Calculated properties

PET-OMat-S (machine-learned potential) predicts that ordered Hf₀.₇₅Zr₀.₂₅N [I4/mmm] has a modulus of rigidity (Hill average) of 134.7 GPa, a Young's modulus (Voigt–Reuss–Hill average) of 342.7 GPa, an elastic modulus C11 of 515.0 GPa, an elastic modulus C12 of 119.1 GPa, an elastic modulus C13 of 118.8 GPa and an elastic modulus C33 of 513.3 GPa. PET-OMat-S (machine-learned potential) predicts that CuCo₂CrO₄ [C2/m] has a modulus of rigidity (Hill average) of 47.03 GPa, a Young's modulus (Voigt–Reuss–Hill average) of 128.2 GPa, a Poisson's ratio ν_H in the Hill approximation of 0.363, a longitudinal sound speed in the polycrystalline material of 6.116 km s⁻¹, a polycrystalline transverse sound velocity of 2.834 km s⁻¹ and a Debye temperature derived from elastic moduli of 433.4 K. DFT-PBEsol predicts that alpha-cristobalite silicon(IV) oxide (pressure: 10 GPa) has an electron effective mass m* of 0.46 m_0. As measured, SiO2 (amorphous) has an electron mass of 0.5 m_e (film, tunnelling effective mass, thermally grown thin oxide, Fowler-Nordheim tunnelling). MACE-MPA-0+D3(BJ) (machine-learned potential) gives ordered Hf₀.₅Zr₀.₅O₂ [P-4m2] (+3.6% (001) biaxial strain) (remark: without LO-TO splitting) a highest phonon wavenumber at q = 0 (without LO–TO splitting) of 611 1/cm. PET-OMat-S (machine-learned potential) gives WC-type niobium(III) nitride (-0.8% (10-10) biaxial strain) a strain energy of 3.088 meV per atom and an average in-plane stress (tensile positive) of -5.778 GPa. MACE-MPA-0 (machine-learned potential) gives LuTaO₄ (lutetium orthotantalate) [I-4m2] (remark: without LO-TO splitting) a highest phonon wavenumber at q = 0 (without LO–TO splitting) of 670 1/cm. PET-MAD-S 1.6 (machine-learned potential) predicts that ZrNbGe₄ [F222] has a bulk modulus K of 120 GPa. WC gives NaTlO [P63mc] (+1% biaxial strain in the (0001) plane, other dimensions held) an electron effective mass m* of 0.27 m_0. DFT-PBE predicts that TaSbO₅ [Pmc2₁] has an electron effective mass m* of 0.97 m_0. GFN1-xTB (tight binding) gives rock-salt gallium mononitride [Fm-3m] a modulus of rigidity (Hill average) of 64.83 GPa, a Young's modulus (Voigt–Reuss–Hill average) of 163.0 GPa, an elastic modulus C11 of 203.0 GPa, an elastic modulus C12 of 66.45 GPa, an elastic modulus C44 of 62.63 GPa and a Poisson's ratio ν_H in the Hill approximation of 0.257. Measurements on GaN (P63mc) find a shear modulus of 123 GPa (isotropic average of measured elastic constants) and a Poisson's ratio of 0.23 (biaxial strain, survey of literature data, x-ray lattice strain). Measurements on GaN (hexagonal, P63mc) find a Young's modulus of 305 GPa (Voigt average of measured single-crystal stiffnesses). PBE+D3(BJ) gives In₃GaTe₂Se₂ [Cm] a cell parameter a of 17.26 Å, a b-axis lattice constant of 4.099 Å, a cell parameter along the c axis of 7.113 Å, a density of 5.533 g/cm³, an average nearest-neighbour interatomic distance of 2.652 Å and a conventional unit cell angle β of 99.36 degrees. optB88-vdW gives Co₄ZnPb [P-6m2] a DOS within ~0.2 eV of E_F of 1.698 states/eV per atom, a near-E_F spin polarization of -63.87 % and a largest single-site spin moment (m_max) of 1.548 μB. PET-OMat-S (machine-learned potential) predicts that SrCaFeTaO₆ [F-43m] has a volume of 12 Å3/atom. DFT-PBEsol predicts that CuAl₃ [C2/m] (under uniaxial strain of +2.4% in the [100] direction, other dimensions fixed) has a DOS within ~0.2 eV of E_F of 0.358 states/eV per atom, a strain energy of 3.389 meV per atom and a uniaxial stress (tension positive) of 2.833 GPa. DFT-PBE gives PbSnTe₂ [P4/mmm] a density of 7.100 g/cm³, an average nearest-neighbour interatomic distance of 3.239 Å, a cell parameter a of 4.581 Å, a cell parameter along the c axis of 6.477 Å and a mean Te-site bond distance (CN = 6) of 3.239 Å. DFT (LDA) gives Fe₂CoNi [Pmmm] a DOS within ~0.2 eV of E_F of 1.630 states/eV per atom, an average Fermi velocity of 1.984 10⁵ m/s, a near-E_F spin polarization of 35.74 % and a largest single-site spin moment (m_max) of 1.714 μB.